Simulation summary

trigonal ZnMgO2 (P3m1, #156), (0001) plane strained biaxially by +3% by GW (G0W0@PBE) → computed smallest direct gap 3.309 eV [experiment: ZnMgO2 (alloy, P63mc): band gap 4.5 eV (film)]
orthorhombic Sn2GeSiO8 (Cmmm, #65) by LDA → computed smallest direct gap 1.368 eV